DFT results

| crystal | space group | case | method | remark | result | experiment |
|---|---|---|---|---|---|---|
| BaY₂O₃ | C2/m | - | PBEsol+U+SOC | - | DOS within ~0.4 eV of EF 0.356 states/eV per atom | - |
| Pb₄Hg₂S₃Se₃ | C2/m | - | WC | - | DOS within ~0.4 eV of EF 0.155 states/eV per atom | - |
| Mn₆Al₂GaSi₃ | Immm | - | r²SCAN | - | DOS within ~0.4 eV of EF 0.435 states/eV per atom; electron spin polarization in an energy window around EF -29.91 %; highest Γ-point phonon frequency of the simulation cell 368.4 1/cm; largest atomic spin magnetic moment 2.588 μB; energy relative to the composition-weighted average of Mn₂AlSi and Mn₂GaSi in their I4/mmm forms -0.977 meV/atom | - |
| TaTiC₂ | P6̄m2 | - | SCAN | - | DOS within ~0.4 eV of EF 0.304 states/eV per atom | - |
| Cr₆Al₂GaC₃ | C2/m | - | HSE06 | - | DOS within ~0.4 eV of EF 0.228 states/eV per atom; electron spin polarization in an energy window around EF 18.47 %; largest atomic spin magnetic moment 2.779 μB | - |
| YFeOSe2 | C2/m | - | AM05+U | - | DOS within ~0.4 eV of EF 0.239 states/eV per atom; electron spin polarization in an energy window around EF 72.53 %; largest atomic spin magnetic moment 3.340 μB | - |
| Ir5Pt | P4/mmm | - | HSE06 | - | DOS within ~0.4 eV of EF 0.786 states/eV per atom | - |
| In₇N₃Sb₄ | R3 | under 6 GPa pressure | PBEsol | - | DOS within ~0.4 eV of EF 0.187 states/eV per atom | - |
| AuCu₃ | R3̄m | - | WC | - | DOS within ~0.4 eV of EF 0.266 states/eV per atom | - |
| Ti3C2Ge | P63/mmc | -1.6% biaxial strain in the (0001) plane | optB88-vdW | - | DOS within ~0.4 eV of EF 0.331 states/eV per atom | - |
| Ta2V2WRu | P4mm | - | HSE06 | - | DOS within ~0.4 eV of EF 0.501 states/eV per atom; highest Γ-point phonon frequency of the simulation cell 323.7 1/cm; energy relative to the composition-weighted average of Ta₄WRu and V₄WRu in their P4/mmm forms 26.99 meV/atom | - |
| Fe2AlB2 | Cmmm | - | r²SCAN | - | DOS within ~0.4 eV of EF 0.191 states/eV per atom; electron spin polarization in an energy window around EF 27.19 %; largest atomic spin magnetic moment 1.604 μB | ordered moment 1 μB (orthorhombic AlFe2B2 type, powder, for Fe, magnetometry) |
| Ti₂Mo₂S₅Te₃ | P3m1 | uniaxial ε_[11̄00] = +2.25%, ε⊥ = 0 | optB86b-vdW | - | DOS within ~0.4 eV of EF 0.460 states/eV per atom | - |
| ordered Ba₂Zn₀.₅Cd₀.₅ | P2/m | - | optB88-vdW | - | DOS within ~0.4 eV of EF 1.050 states/eV per atom | - |
| Ca4Ir2InGaN2 | I4/mmm | - | rev-vdW-DF2 | - | DOS within ~0.4 eV of EF 0.461 states/eV per atom; highest Γ-point phonon frequency of the simulation cell 867.4 1/cm | - |
| CrNi₅ | Cmmm | - | LDA | - | DOS within ~0.4 eV of EF 1.570 states/eV per atom; largest atomic spin magnetic moment 0.000 μB | - |
| Ta₃Cr₂MoCo₃Pt₃ | P1̄ | - | PBEsol | - | DOS within ~0.4 eV of EF 0.873 states/eV per atom; electron spin polarization in an energy window around EF 7.83 %; arithmetic mean of the Voigt and Reuss shear moduli 132.0 GPa; E_Hill 337.8 GPa; highest Γ-point phonon frequency of the simulation cell 273.0 1/cm; largest atomic spin magnetic moment 1.040 μB | - |
| CaMgAg₂ | C2/m | - | PBEsol | - | DOS within ~0.4 eV of EF 0.476 states/eV per atom; highest Γ-point phonon frequency of the simulation cell 243.7 1/cm | - |
| Sn₄As₇N | R3 | - | vdW-DF2 | - | DOS within ~0.4 eV of EF 0.619 states/eV per atom | - |
| NbV₃Au₄ | I4/mmm | - | HSE06 | - | DOS within ~0.4 eV of EF 0.403 states/eV per atom; electron spin polarization in an energy window around EF -21.81 %; arithmetic mean of the Voigt and Reuss shear moduli 51.01 GPa; E_Hill 132.5 GPa; highest Γ-point phonon frequency of the simulation cell 239.6 1/cm; largest atomic spin magnetic moment 2.708 μB | - |
| CaPd₂SiAs | Fmm2 | - | PBEsol | - | DOS within ~0.4 eV of EF 0.460 states/eV per atom | - |
| CoPt3Si8 | Pm-3m | - | r²SCAN | - | DOS within ~0.4 eV of EF 0.164 states/eV per atom; highest Γ-point phonon frequency of the simulation cell 433.4 1/cm; energy relative to the composition-weighted average of CoSi₂ and PtSi₂ in their Fm3̄m forms -14.66 meV/atom | - |
| ordered Cd₀.₂₅Hg₀.₇₅O | Pm3̄m | - | r²SCAN | - | DOS within ~0.4 eV of EF 0.266 states/eV per atom; highest Γ-point phonon frequency of the simulation cell 337.1 1/cm | - |
| Hf₂ZrIr₆Pt₃ | C2/m | biaxially strained by +0.75% in the (001) plane | HSE06 | - | DOS within ~0.4 eV of EF 0.330 states/eV per atom; E_strained − E_unstrained 3.461 meV/atom; mean in-plane stress σ∥ (positive = tensile) 4.664 GPa | - |
| BaCuSn2Ge | I4mm | - | LAK | - | DOS within ~0.4 eV of EF 0.230 states/eV per atom | - |
| HfZrAsP | R3m | - | N12 | - | DOS within ~0.4 eV of EF 0.193 states/eV per atom | - |
| MgTaPt₂ | P4/mmm | - | HSE06 | - | DOS within ~0.4 eV of EF 0.299 states/eV per atom | - |
| Zn₃CoN | P4/mmm | - | r²SCAN | - | DOS within ~0.4 eV of EF 0.334 states/eV per atom; electron spin polarization in an energy window around EF -20.86 %; largest atomic spin magnetic moment 0.881 μB | - |
| Y₄HfZrN₆ | C2/m | biaxially strained by -3.6% in the (001) plane | HSE06 | - | DOS within ~0.4 eV of EF 0.155 states/eV per atom; E_strained − E_unstrained 52.69 meV/atom; mean in-plane stress σ∥ (positive = tensile) -18.48 GPa | - |
| PbGe₃Si₈ | P3m1 | - | GFN1-xTB (tight binding) | - | DOS within ~0.4 eV of EF 0.180 states/eV per atom | - |
| LaYPd₂ | Pm | - | HSE06 | - | DOS within ~0.4 eV of EF 0.542 states/eV per atom | - |
| Ta₃P₅ | Cmcm | - | PBEsol | doubtful: this method may have relaxed the cell to another structure than the given one | DOS within ~0.4 eV of EF 0.427 states/eV per atom | - |